Calculated properties

We ran DFT (PBEsol) on Zn₂Ta₃NbN₈ (zinc tantalum niobium nitride) [R-3m, no. 166] (remark: doubtful: the cell and its end members may not have kept one structure) and found that its energy of mixing from ZnTa2N4 and ZnNb2N4 in the Fd-3m structure is 0.610 meV/atom. We ran PBEsol+DMFT on Cr substituting for Mo (site 2 of 2) in Mo3VSe8 [P-6m2] (1 in 9) and found that its largest lasting moment of a d shell in the paramagnet is 0.596 μB and its largest instantaneous moment of a d shell is 2.016 μB. We ran HSE06 hybrid DFT on Cr substituting for Si in tetragonal SiS2 [I-42d] (1 in 8) (remark: doubtful) and found that its theoretical widest gap near the Fermi level is 1.612 eV. We ran DFT (PBEsol) on the (11-20) surface plane of BeHgS₂ (beryllium mercury sulfide) [R3m, no. 160] (7.5 Å slab) and found that its theoretical smallest direct gap is 1.684 eV. We ran GW (G0W0 from r2SCAN) on SrCaO2 [P4/mmm] and found that its theoretical widest gap near the Fermi level is 5.415 eV and its theoretical gap between filled and empty levels is 5.415 eV. We ran r2SCAN meta-GGA on a (001) slab of intermetallic BaRhIn₂ (t ≈ 8 Å, outermost In atoms replaced with Ga) and found that its density of states within about 0.2 eV of the Fermi level is 0.317 states/eV per atom. When Cd₂Hg₂SSe₃ [Amm2, no. 38] is calculated with Stillinger-Weber (force field), the transverse speed of sound in a polycrystal is 1.959 km/s and the elastic Debye temperature is 216.7 K. We ran HSE12 on the (10-10) surface plane of Mg₂Ge (magnesium germanide) [P-62m, no. 189] (12.3 Å slab) (remark: doubtful: it includes the strain energy of another functional's geometry) and found that its surface energy is 0.90 J/m². When Fe₅Si₃ (iron silicide) [Cmmm, no. 65] is calculated with DFT (PBEsol), the volume is 10.3 Å³ per atom. Measurements on Fe5Si3 (P63/mcm) find a volume of 11.58 Å³/atom (diffraction). When Hf₄ZrC₄N [R3m, no. 160] is calculated with r2SCAN meta-GGA, the density of states within about 0.4 eV of the Fermi level is 0.140 states/eV per atom. We ran HSE06 hybrid DFT on La6NbO12 [R-3] and found that its theoretical band gap is 0.00 eV. We ran rev-vdW-DF2 on Pt substituting for Ir in Cr3Ir [Pm-3n] (1 in 8) and found that its density of states within about 0.4 eV of the Fermi level is 1.399 states/eV per atom. We ran HSE06 hybrid DFT on a neutral missing Ba atom in intermetallic BaCa₂LaCu [P4/mmm, no. 123] (30-atom host supercell) and found that its density of states within about 0.4 eV of the Fermi level is 0.877 states/eV per atom. When Mn on the Cu site in stannite Cu₂HgGeS₄ (substituted fraction x = 1/8) is calculated with DFT (PBEsol) (remark: doubtful: the moment doesn't fit the electron count, so bands are partly filled on this k-mesh), the net spin moment of the cell is 4.37 μB and the largest spin moment on one atom is 3.725 μB. We ran HSE06 hybrid DFT on Cs₂KMoBr₃Cl₃ [Fmm2, no. 42] and found that its density is 3.519 g/cm³, its mean distance to the nearest neighbour is 2.835 Å, its lattice constant a is 10.92 Å, its lattice constant b is 11.50 Å, its lattice constant c is 11.23 Å and its mean distance from Br to its nearest neighbour is 2.604 Å. We ran DFT (PBEsol) on PdPtSe4 [P21/c] and found that its volume is 19.2 Å³ per atom. When Cs₂WOBr₃Cl₂ [Fmm2, no. 42] is calculated with SCAN+rVV10 (remark: doubtful: it includes the strain energy of another functional's geometry), the energy of mixing from Cs2WOBr5 and Cs2WOCl5 in the I4mm structure is 4.174 meV/atom. When Tl on the Pb site (site 1 of 2) in Pb₃O₄ (lead oxide) [Pbam, no. 55] (8.33% Tl-doped) is calculated with HSE06 hybrid DFT, the theoretical widest gap near the Fermi level is 1.559 eV and the theoretical gap between filled and empty levels is 0.000 eV. In experiments on undoped Pb3O4 (red lead, P42/mbc), the band gap is 2.14 eV. When YbSb₂O₄Cl [P4/mmm, no. 123] is calculated with DFT (PBEsol), the volume is 14.9 Å³ per atom. When a neutral Sn vacancy (next to 3 Si and 1 Sn) in Si7Ge4Sn3 [Cm] (42-atom cell) is calculated with DFT-LDA, the theoretical gap between filled and empty levels is 0.000 eV. When intermetallic La₂PdRh [Pm, no. 6] is calculated with LAK, the density of states within about 0.4 eV of the Fermi level is 0.577 states/eV per atom. We ran DFT (PBEsol) on Ga₄AlN₃P₂ (100) [C2, no. 5] (3.8 Å slab) and found that its surface energy is 1.55 J/m². When Sb on the Si site (site 2 of 4) in Sn₂Si₂Ge₃ [Cm, no. 8] (substituted fraction x = 1/12) is calculated with HSE06 hybrid DFT (remark: doubtful: it includes the strain energy of another functional's geometry), the substitution energy is 0.58 eV. We ran HSE06 hybrid DFT on Sn on the As site in ordered Cs₁.₅Li₁.₅As [R-3m, no. 166] (substituted fraction x = 1/8) and found that its theoretical widest gap near the Fermi level is 0.697 eV, its theoretical gap between filled and empty levels is 0.257 eV, its net spin moment of the cell is 1 μB and its largest spin moment on one atom is 0.286 μB.